First-principles data

EuTl3 (P63/mmc)
functional: DFT-r2SCAN
mean atomic volume: 31.1 Å^3/atom
experiment: EuTl3 (Pm-3m): volume = 26.26 Å³/atom (diffraction)

Cs3Ag2O4 (Cmcm)
functional: DFT-r2SCAN
maximum magnetic moment on an individual atom: 0.36 μ_B
spontaneous magnetization: 0.00 T
energy by which FM order is favored over the best competing order: -12 meV per magnetic atom

MgXeF4 (P4/mmm)
functional: DFT-PBE
mean atomic volume: 22.3 Å^3/atom

La2CuZn4 (P4/nmm)
functional: DFT-r2SCAN
net spin moment: 0.00 μB per atom

double perovskite barium calcium tungstate (Fm-3m)
functional: DFT-PBE
net spin moment: 0.00 μB per atom

Hf5Sn3 (P63/mcm)
functional: DFT-r2SCAN
net spin moment: 0.00 μB per atom

DyNiGa (Pnma)
functional: DFT-PBE
mean atomic volume: 18.0 Å^3/atom

Sr2GdMoO6 (P21/c)
functional: r2SCAN+U
mean atomic volume: 14.2 Å^3/atom

VCo2Be (Fm-3m)
functional: DFT-r2SCAN
maximum magnetic moment on an individual atom: 1.11 μ_B
spontaneous magnetization: 0.00 T
abs(P(EF)): 0.0 %
energy by which FM order is favored over the best competing order: -50 meV per magnetic atom

K3Fe5O10 (Cm)
functional: DFT-r2SCAN
net spin moment: 0.17 μB per atom

rock-salt MgS (Fm-3m)
functional: DFT-PBE
density: 2.62 g cm⁻³
energy relative to competing phases: -740 meV per atom
cohesive energy (E_coh): 3.72 eV/atom
experiment: density = 2.68 g/cm³ (pycnometry), cohesive energy = 739 kJ/mol (heats of formation)

SrGa2Te4 (I422)
functional: DFT-r2SCAN
density: 5.20 g cm⁻³
energy relative to competing phases: 12 meV per atom